| compound | space group | functional | volume [Å³ per atom] | observed |
|---|---|---|---|---|
| Na$_{2}$WTcO$_{6}$ | C2/m | r2SCAN+U | 11.3 | - |
| PrRuTcO$_{6}$ | P312 | r2SCAN meta-GGA | 13.3 | - |
| KCuF$_{4}$ | I4/mcm | HSE06+D3 | 15.3 | - |
| TlCo3TeO8 | R-3m | r2SCAN+rVV10 | 14.6 | - |
| Sr$_{2}$ZnReO$_{6}$ | I4/m | GGA-PBE | 12.8 | volume = 12.46 Å³/atom (diffraction) |
| Y$_{5}$Mg$_{2}$H$_{8}$ | I4/mmm | r2SCAN meta-GGA | 14.7 | - |
| Na$_{2}$HgSe$_{2}$ | Ibam | r2SCAN+rVV10 | 25.7 | - |
| Ti$_{2}$Cu$_{2}$In | P4/mbm | r2SCAN meta-GGA | 15.6 | - |
| CsCrP$_{2}$S$_{7}$ | C2 | r2SCAN meta-GGA | 26.1 | volume = 24.93 Å³/atom (290 K, diffraction) |
| Bi2MoO5Br2 | Amm2 | optB86b-vdW | 20.0 | - |
| MnFe2CoB4 | Imm2 | r2SCAN meta-GGA | 8.0 | - |
| K$_{2}$CoO$_{3}$ | Cmce | r2SCAN+U | 16.9 | - |
| Ba$_{3}$Gd$_{2}$Sc$_{2}$O$_{9}$ | R3 | GGA-PBE | 16.3 | - |
| BiPoF | P-3m1 | r2SCAN+rVV10 | 26.6 | - |
| ZrTaOs$_{2}$Si$_{2}$ | Pmn2$_{1}$ | GGA-PBE | 15.6 | - |
| LiBaAs | P-6m2 | HSEsol | 26.2 | - |
| Si6C8N3F15 | P3 | GGA-PBEsol | 14.3 | - |
| Cs2LiAlP2 | P-4m2 | r2SCAN+rVV10 | 26.0 | - |
| BaHgO2 | P63/mmc | HSEsol | 22.3 | BaHgO2 (P6322): volume = 20.59 Å³/atom (diffraction) |
| LuReO$_{2}$N$_{2}$ | Cmcm | GGA-PBE | 15.8 | - |
| O'3-NaNiO2 | C2/m | r2SCAN+U | 9.8 | volume = 9.98 Å³/atom (diffraction) |
| Ta$_{6}$InSn | Pm-3 | GGA-PBE | 18.9 | - |
| TaMo$_{2}$N$_{3}$ | Pmn2$_{1}$ | GGA-PBE | 10.4 | - |
| Ba3GeWO8 | R3m | r2SCAN meta-GGA | 16.5 | - |
| BaB$_{2}$O$_{3}$F$_{2}$ | P31m | GGA-PBE | 11.3 | - |
| La$_{2}$Co$_{3}$Ge$_{5}$ | Ibam | GGA-PBE | 17.7 | - |
| LiMnS$_{2}$ | I4$_{1}$/amd | r2SCAN meta-GGA | 16.3 | - |
| CsAgBr$_{3}$ | C2/m | r2SCAN meta-GGA | 33.4 | - |
| CoNi14In7 | C2/m | r2SCAN meta-GGA | 14.3 | - |
| Cs$_{2}$SrCaBr$_{6}$ | P2$_{1}$/c | r2SCAN+rVV10 | 37.9 | - |
| Na$_{3}$TaSe$_{4}$ | I-43m | r2SCAN meta-GGA | 26.0 | - |
| EuIrCu | Imma | GGA-PBE | 18.0 | - |